DFT results

ScZnAlO4 [R3m, #160], -3.6% strain along [0001], no Poisson relaxation
functional: DFT-HSE06
theoretical minimum direct energy gap: 5.337 eV

LuScSe2O6F2 [Pm]
functional: DFT-PBEsol
enthalpy of formation: -2.36 eV atom⁻¹

HfSnO4 [C2/m, #12]
functional: r2SCAN+D3(BJ)
lowest Γ-point phonon frequency excluding acoustic modes (imaginary reported as negative): 78.38 cm^-1

ZrAuGa [F-43m, #216]
functional: DFT-PBEsol
lowest Γ-point phonon frequency excluding acoustic modes (imaginary reported as negative): 166.4 cm^-1
birefringence (ne − no): 0.000

h-BN-type ZnO
functional: DFT (LDA)
mean atomic volume: 11.0 Å3/atom
observed: ZnO (P63mc): volume = 11.90 Å³/atom (293 K, diffraction)

Na2ZnPbSeS3 [Cm, #8]
functional: DFT-r2SCAN
mean atomic volume: 26.5 Å3/atom

BeHg3S4 [I-42m, #121]
functional: DFT-HSE06
theoretical minimum direct energy gap: 1.413 eV

ordered In0.25Ga0.75Sb [Amm2, #38]
functional: MS-B86bl
remark: doubtful: it includes the strain energy of another functional's geometry
enthalpy of formation: -0.11 eV atom⁻¹